First-principles data

DFT (r2SCAN) run on cotunnite TaON finished: mean atomic volume = 9.4 Å³ per atom [measured: TaON (P21/c): volume = 10.76 Å³/atom (diffraction)]
DFT (r2SCAN) run on Ir6Sn3Ge2B2 (P-62m) finished: mean atomic volume = 15.9 Å³ per atom
r2SCAN+rVV10 run on MgMo4B4 (Pmmn) finished: mean atomic volume = 11.3 Å³ per atom
r2SCAN+rVV10 run on Zn2TeCl2 (I-4m2) finished: mean atomic volume = 25.3 Å³ per atom
DFT (r2SCAN) run on ZrRe47 (P-62m) finished: mean atomic volume = 14.9 Å³ per atom
vdW-DF3-opt2 run on Bi2HgTe4 (R-3m) finished: mean atomic volume = 32.6 Å³ per atom
DFT (r2SCAN) run on Ba3MgAl8 (R-3m) finished: mean atomic volume = 24.5 Å³ per atom
DFT (r2SCAN) run on Nb2HSe4 (P-6m2) finished: mean atomic volume = 20.4 Å³ per atom
r2SCAN+rVV10 run on Nb3Rh2Hg2 (I4/mmm) finished: mean atomic volume = 17.1 Å³ per atom
DFT (r2SCAN) run on BaRu2Ge2 (I4/mmm) finished: mean atomic volume = 21.3 Å³ per atom
DFT (r2SCAN) run on UHf2Hg2 (I4/mmm) finished: mean atomic volume = 22.3 Å³ per atom
DFT (r2SCAN) run on tetragonal Nb5Ge3 finished: mean atomic volume = 16.7 Å³ per atom
DFT (r2SCAN) run on Mg6TlIn2 (P-62m) finished: mean atomic volume = 22.6 Å³ per atom
DFT (r2SCAN) run on ThPt3B (P4mm) finished: mean atomic volume = 16.7 Å³ per atom
r2SCAN+rVV10 run on Be2Ga2S5 (P-4) finished: mean atomic volume = 18.1 Å³ per atom
r2SCAN+rVV10 run on TlScS2 (P-3m1) finished: mean atomic volume = 23.1 Å³ per atom
DFT (r2SCAN) run on LaPd2In (P6_3/mmc) finished: mean atomic volume = 22.1 Å³ per atom [measured: volume = 21.84 Å³/atom (293 K, diffraction)]
r2SCAN+rVV10 run on CuAlSnTe4 (I-4) finished: mean atomic volume = 31.0 Å³ per atom
DFT-LDA run on Li2TeO4 (C2/c) finished: mean atomic volume = 10.4 Å³ per atom [measured: Li2TeO4 (P4122): volume = 10.82 Å³/atom (diffraction)]
DFT (r2SCAN) run on Hf2Nb2C3 (P4/mmm) finished: mean atomic volume = 13.4 Å³ per atom
DFT (r2SCAN) run on LaCuSe2 (P21/c) finished: mean atomic volume = 23.3 Å³ per atom [measured: volume = 23.06 Å³/atom (diffraction)]
DFT (r2SCAN) run on Ni17Ag6Ge3 (P-1) finished: mean atomic volume = 12.5 Å³ per atom
DFT (r2SCAN) run on ScVSi (P4/nmm) finished: mean atomic volume = 16.6 Å³ per atom
DFT (r2SCAN) run on Pd4P (Cmmm) finished: mean atomic volume = 15.0 Å³ per atom